Computed values

Cd4S3Se [Pm]
functional: Stillinger-Weber (force field)
V/N: 26 Å^3/atom

NbLaSr₂O₆ [#25], (001)-plane biaxial strain: -1.5%
functional: PET-OMat-S (machine-learned potential)
V/N: 18 Å^3/atom

wurtzite lithium bromide [#186]
functional: PBE+D3(BJ)
bulk modulus B: 22 GPa
observed: LiBr (Fm-3m): bulk modulus 26.3 GPa (4.2 K)

silicon [#12], (001)-plane biaxial strain: -0.8%
functional: r²SCAN
lowest optical-branch frequency at the BZ center (negative for an imaginary mode): 95.18 cm-1

HfGeSi₄N₈ [#82], -4.5% (001) biaxial strain, out-of-plane dimension fixed
functional: PBE
computed band gap: 3.0 eV

ZrHfSe₂Te₂, nanosheet, uniaxially strained by -1% along a shortest lattice vector
functional: PBE
DOS within ~0.2 eV of E_F: 0.167 states/eV per atom
E_strain: 0.748 meV/atom
uniaxial membrane stress (negative in compression): -0.493 N/m

Ge₈SSe₅Te₂ [#6]
functional: rev-vdW-DF2
electron effective mass m*: 0.22 mₑ

Nb5VN3 [Cm], +0.75% biaxial strain in the (001) plane
functional: PBE
DOS within ~0.2 eV of E_F: 0.465 states/eV per atom
E_strain: 1.915 meV/atom
mean in-plane stress σ_∥ (positive = tensile): 3.121 GPa

NbVO₄ [#4], ferromagnetic (001) sheets with alternating magnetization
functional: PBE
magnetic moment: 0.0 Bohr magnetons per atom

SrRuO3 [I4/mcm], +1% biaxial strain in the (001) plane, other dimensions held
functional: PBEsol
magnetic moment: 0.3 Bohr magnetons per atom
observed: unstrained SrRuO3 (orthorhombic perovskite, Pnma): saturation moment per atom 0.28 μB

Al₃La₃N₂O₆ [#8], -2.4% axial strain in the [001] direction
functional: PBEsol
a-axis length: 12.11 Å
b: 5.874 Å
cell parameter along the c axis: 6.985 Å
calculated density: 4.995 g/cm^3
mean nearest-neighbour (NN) spacing: 1.909 Å
shortest bond length from Al to its first coordination sphere: 1.688 Å

NiCu₅O₄ [#31]
functional: PBE+U
V/N: 12 Å^3/atom